Simulation summary

crystal  space group  theory  remark  formation energy from the elements [eV per atom]  experiment
copper germanium selenide  Cmc2$_1$  r2SCAN+D3(BJ)  doubtful: it includes the strain energy of another functional's geometry  -0.3  Cu2GeSe3 (Cc): formation enthalpy = -170 kJ/mol (at 298 K, by electromotive force measurements)